Formula & Space group & Case & Theory & Remark & Result & observed \\
\hline
AlZr$_{6}$O & R$\bar{3}$ & - & r²SCAN & - & modulus of elasticity in shear 44 GPa; tensile modulus 117 GPa & - \\
TcCr$_{3}$B$_{8}$ & Pm & - & PBEsol & - & mean atomic volume 7.9 Å3/atom & - \\
V2Mo2O11 & P1 & - & an optimally tuned hybrid (PBE-based) & - & optimally tuned short-range exact-exchange fraction 19.1 %; Wannier spread Ω of the orbital used for tuning 1.09 Å² & - \\
Zr2NbC3 & P63/mmc & (10-10) surface & r²SCAN & - & E$_{vac}$ − E$_{F}$ 3.68 eV & - \\
Tc$_{5}$Ge$_{2}$As$_{2}$ & C2/m & - & PBEsol & - & ρ 9.27 g/cm3; ΔE vs. competing phases 45 meV/atom; density of states at the Fermi energy 0.57 per eV per atom & - \\
Cu$_{3}$SeS$_{2}$ & R$\bar{3}$m & - & r²SCAN & - & mean atomic volume 17.9 Å3/atom & - \\
ScOI & I4/m & - & r²SCAN+rVV10 & - & bulk modulus 52 GPa & - \\
Ag2NOF7 & P21 & - & r²SCAN+rVV10 & - & calculated energy band gap 1.12 eV & - \\
Mg2Ni2Al2O9 & P-3c1 & - & r²SCAN & - & bulk modulus 212 GPa & - \\
Al$_{4}$Be$_{20}$RuCo$_{4}$Si & R3m & - & r²SCAN & - & ρ 4.12 g/cm3; ΔE vs. competing phases 9 meV/atom & - \\
WMgYLiN$_{4}$ & I$\bar{4}$ & - & r²SCAN & without LO-TO splitting & highest-frequency Γ mode without LO–TO splitting 898 cm-1 & - \\
Mg16Cr3S19 & I4/mmm & - & r²SCAN & - & mean atomic volume 17.3 Å3/atom & - \\
baddeleyite-type TiO$_{2}$ & P2$_{1}$/c & - & DD-r²SCANH & - & calculated energy band gap 3.95 eV & TiO2 (anatase, I41/amd): band gap 3.21 eV (indirect) \\
Cd$_{5}$MgCa$_{2}$BaAsP$_{5}$ & Cm & - & r²SCAN, over all directions & - & CBM effective mass 0.15 m_0 & - \\
InBeAsTe & R3m & - & r²SCAN+rVV10 & - & heat of formation -0.37 eV atom⁻¹ & - \\
GaSc$_{4}$O & Cmcm & - & phonons alone in r²SCAN, at 300 K & - & r2SCAN electron mean free path at 300 K, including any spin-orbit correction 2.7 nm; phonon-limited electrical resistivity at 300 K (r2SCAN, including any spin-orbit correction) 99.39 μΩ-cm & - \\
TiHgCu$_{2}$Te$_{4}$ & P$\bar{4}$2m & - & r²SCAN & - & ρ 6.30 g/cm3; ΔE vs. competing phases -13 meV/atom; cohesion energy 3.18 eV atom⁻¹ & - \\
Cs$_{2}$NO$_{3}$Cl & Pnma & - & DD-r²SCANH with spin-orbit coupling & - & calculated energy band gap 7.64 eV & - \\
TaO(111) surface & Pm$\bar{3}$m & - & PBEsol & - & surface formation energy 2.43 J/m^2 & - \\
Lu2ZrO5 & Cmcm & - & r²SCAN0 & - & high-frequency relative permittivity 3.37; min ω$_{opt}$(Γ) 86 cm-1; frequency of the highest optical mode at the Γ point (LO–TO splitting included) 799 cm-1 & - \\
Ti$_{3}$MnMg$_{2}$O$_{8}$ & P2$_{1}$3 & - & r²SCAN & - & modulus of elasticity in shear 69 GPa; tensile modulus 183 GPa & - \\
Ni$_{2}$FeMnB$_{4}$(001) surface & Pmm2 & - & r²SCAN & - & surface formation energy 2.08 J/m^2 & - \\
MgNaBrCl$_{2}$(010) surface & Pnma & - & r²SCAN & - & surface formation energy 0.25 J/m^2 & - \\
WRe8Ru & Amm2 & - & r²SCAN & - & calculated energy band gap 0.00 eV & - \\
Be$_{4}$MgTe$_{5}$ & I$\bar{4}$ & - & HSEsol & - & net magnetization 0.00 μ_B/atom & - \\
TiMn$_{3}$O$_{8}$ & Pm & - & r²SCAN+U, with HSE06's ε∞ & - & frequency of the highest optical mode at the Γ point (LO–TO splitting included) 830 cm-1; static birefringence Δn(0) 2.51 & - \\
VTa$_{2}$O$_{6}$ & P4$_{2}$/mnm & - & r²SCAN+U+rVV10 & - & mean atomic volume 11.5 Å3/atom & volume 11.05 Å³/atom (diffraction) \\
LiTlTe2 & I-42d & temperature: 300 & Boltzmann equation in PET-MAD, on a structure that the potential relaxed and DFT didn't & - & mean lattice thermal conductivity κ$_{L}$ at 300 K (BTE, machine learning potential) 1.02 W m⁻¹ K⁻¹; κ$_{ph}$ at 300 K along the most thermally conductive direction, from the BTE using a machine learning potential (MLP) 1.08 W m⁻¹ K⁻¹; κ$_{L}$ along the lowest-κ direction at 300 K (MLIP, BTE) 0.99 W m⁻¹ K⁻¹; κ$_{ph}$ anisotropy ratio (max/min, 300 K, MLFF + BTE) 1.08; mean phonon thermal conductivity κ$_{ph}$ at 300 K for isotopically pure material (Boltzmann transport, machine-learned force field) 1.03 W m⁻¹ K⁻¹; average phonon linewidth-to-frequency ratio at 300 K from the Boltzmann transport equation with a machine-learned interatomic potential 3.00 % & - \\
Re$_{2}$AgBa$_{4}$LiN$_{8}$ & Pm & - & Meep, on r²SCAN with the gap of HSE06 & - & WGP extinction ratio at 193 nm 44.8 dB; optical transmission through the wire-grid polarizer (WGP) at 193 nm 27 % & - \\
Sn$_{2}$SbO$_{6}$ & P4$_{2}$/mnm & - & r²SCAN & - & heat of formation -1.64 eV atom⁻¹ & - \\
ZnInSbTe & R3m & - & HSE06 & - & calculated energy band gap 1.03 eV & - \\
CrBS$_{3}$ & R$\bar{3}$c & temperature: 300 & Boltzmann equation in r²SCAN+rVV10 & without scattering by spins & average lattice thermal conductivity at 300 K (r2SCAN+rVV10) 17.4 W m⁻¹ K⁻¹; smallest eigenvalue of the κ$_{L}$ tensor at 300 K (r2SCAN-BTE) 16.96 W m⁻¹ K⁻¹; max/min LTC anisotropy at 300 K (DFT-r2SCAN + BTE) 1.07 & - \\